HSE06 run on SnSe, sheet finished: ionization potential = 4.41 eV
PBE run on ZrTiO4 in I-4m2, (100) surface, 7.8 Å film finished: ionization potential = 6.80 eV
vdW-DF-C09 run on Janus PtSSe, isolated sheet, N = 2 layers (remark: doubtful) finished: ionization potential = 4.75 eV
r2SCAN run on GaAlSb2 in P3m1, (11-20) surface, 4.4 Å film finished: ionization potential = 5.44 eV
r2SCAN+rVV10 run on 2H-SnS2 in P-3m1, sheet, 1 layer finished: ionization potential = 7.08 eV [measured: SnS2 (P-3m1): ionisation energy 6.44 eV (single crystal, 300 K, slight surface contamination, possible band bending, XPS)]
PBE run on CdS, film with its surfaces parallel to the (11-20) planes, ≈8 Å thick, S → Se substitution at the outermost S sites finished: ionization potential = 5.98 eV
revPBE+D3 run on AlSb in F-43m, (110) surface, 8.7 Å film finished: ionization potential = 4.81 eV [measured: ionisation energy 5.22 eV ((110) face)]
LDA run on Na2LiGaAs2 in Cmce, (110) surface, 13.9 Å thick film finished: ionization potential = 4.13 eV
PBE+D3(BJ) run on LuCuNI in P3m1, (11-20) surface, 7.4 Å thick film finished: ionization potential = 3.74 eV
r2SCAN+D4 run on CsI, film with its surfaces parallel to the (110) planes, ≈11 Å thick, Cs → Tl substitution at the outermost Cs sites finished: ionization potential = 6.05 eV
PBE run on periclase (MgO), (110) surface, 6.0 Å thick film finished: ionization potential = 4.74 eV [measured: MgO (Fm-3m): ionisation energy 9.1 eV (UPS)]
revPBE run on Ga2TeSe, isolated sheet (remark: doubtful) finished: ionization potential = 5.31 eV
LDA run on tetragonal HfO2, (100) surface, 3.5 Å thick film finished: ionization potential = 6.38 eV
r2SCAN run on Pb2SSe in P4/nmm, (100) surface, 8.5 Å thick film finished: ionization potential = 4.69 eV
LDA run on GeBi2Te4 in R-3m, isolated sheet, layer number N = 1 finished: ionization potential = 5.27 eV
HSE06 run on SnSSe in P3m1, isolated sheet, layer number N = 1 (remark: doubtful) finished: ionization potential = 6.83 eV
BLYP run on ZnGeN2 in R3m, (11-20) surface, 6.4 Å thick film finished: ionization potential = 5.35 eV
PBEsol run on cubic ZnS, (110) surface, 7.6 Å thick film finished: ionization potential = 6.06 eV [measured: ionisation energy 7.5 eV ((110) face, photoemission)]
r2SCAN+rVV10 run on Sb4SeTe5 in C2/m, sheet, 2 layers finished: ionization potential = 4.89 eV
PBE0@PBE run on HfSnO4 in P21/m, (010) surface, 3.5 Å thick film finished: ionization potential = 9.43 eV
MS2 run on KNaLi2Te2 in Pmma, (110) surface, 9.3 Å thick film finished: ionization potential = 4.41 eV
LDA run on NbS2Cl2 in C2/m, isolated sheet, N = 2 layers finished: ionization potential = 5.73 eV
r2SCAN run on CaMgGe in F-43m, (110) surface, 4.8 Å thick film finished: ionization potential = 3.31 eV
PBE run on Al2SeS, isolated sheet (remark: doubtful) finished: ionization potential = 5.98 eV